Calculated properties

At the PBE+U level, Na₃Tl₃CoO₄ (P6₃mc) shows a maximum site-projected spin moment of 2.590 μB.
According to DFT-LDA, rocksalt lead sulfide has a volume per atom of 24.5 Å³/atom. Experiment gives it a volume of 25.98 Å³/atom (200 K, diffraction).
At the PBE+D3(BJ) level, SbGaSe2Te (Pm) shows a volume per atom of 25.4 Å³/atom.
At the r2SCAN meta-GGA level, Zn2SSe (P-4m2) shows a volume per atom of 21.1 Å³/atom.
At the revTPSS level, chromium niobate (I4̄m2) (+3% biaxial strain in the (001) plane) shows a maximum site-projected spin moment of 2.801 μB.
According to HSE06@PBE, ordered Sn₀.₅Ge₀.₅O₂ (P2₁/c) (+0.5% biaxial strain in the (001) plane) has a calculated bandgap energy of 2.79 eV.
According to revPBE+D3(BJ), Cu₆AlSn (Pmm2) (+3% uniaxial strain along [001]) has a density of states within about 0.2 eV of the Fermi energy of 0.271 states/eV per atom.
At the PET-OMat-S (machine-learned potential) level, IrPt7 (Cmmm) (-1.5% biaxial strain in the (001) plane) shows a volume per atom of 15.3 Å³/atom.
According to DFT (PBE), Co3NiAl4 (R3) has a formation energy from the elements of -0.48 eV atom⁻¹.
At the SevenNet-0 (machine-learned potential) level, Pb2ScTaO6 (Amm2) shows a B0 of 101 GPa.
According to DFT (PBEsol), ordered In₀.₅Al₀.₅P₀.₅As₀.₅ (P3m1) (+1% biaxial strain in the (0001) plane) (remark: without LO-TO splitting) has a highest phonon wavenumber at q = 0 (without LO–TO splitting) of 404 cm^-1.
According to DFT (PBE), Ga₃PAs₂ (Cm) (-1% uniaxial strain along [010]) has a lattice parameter a of 6.954 Å, a cell length b of 11.89 Å, a lattice parameter c of 6.955 Å, a crystal density of 4.782 g/cm^3, an average nearest-neighbour interatomic distance of 2.423 Å and a shortest As nearest-neighbour distance of 2.453 Å.
At the PET-OMAD-S (machine-learned potential) level, ordered NiSi₀.₂₅Ge₀.₇₅ (Pm) (-2% uniaxial strain along [010]) shows a volume per atom of 12.8 Å³/atom.
At the MACE-MPA-0 (machine-learned potential) level, Pr₂CoZrO₆ (Fm3̄m) shows a volume per atom of 13.0 Å³/atom.
At the DFT (PBEsol) level, Mg₃Al₂N₄ (C2/c) (-1.2% uniaxial strain along [100]) shows an effective mass of electrons of 0.27 m_e.
According to PET-OMat-S (machine-learned potential), La2MnTiO6 (Fm-3m) (remark: without LO-TO splitting) has a highest phonon wavenumber at q = 0 (without LO–TO splitting) of 795 cm^-1.
According to SevenNet-0 (machine-learned potential), LaYCr₂O₆ (P4/mmm) (remark: not the ground state) has a lowest zone-center optical phonon frequency (negative if imaginary) of -155.4 cm^-1.
At the PW91 level, a freestanding sheet of molybdenum ditelluride (+6% biaxial strain in its plane) shows a calculated minimum direct band gap of 0.701 eV.
According to DFT (PBE), RuCoAl₂ (Fm3̄m) has a formation energy from the elements of -0.64 eV atom⁻¹.
According to GFN1-xTB (tight binding), ordered Al₀.₅Ga₀.₅P₀.₅As₀.₅ (Fmm2) has a volume per atom of 22.2 Å³/atom.
According to DFT (PBEsol), MgAu₃ (Pm3̄m) has a volume per atom of 17.1 Å³/atom. As measured, MgAu3 (Cmcm) has a volume of 16.92 Å³/atom (diffraction).
At the PBE+D3(BJ) level, ScVF6 (P-31m) shows a volume per atom of 14.9 Å³/atom.
At the PBE+D3(BJ) level, ordered Sn₀.₅Si₀.₅Se₂ (P2) shows a harmonic average of the effective mass of holes over crystal directions of 0.982 m_e.
According to DFT (PBEsol), MoSeO₄ (P2/m) (at 7.5 GPa) has a volume per atom of 11.0 Å³/atom.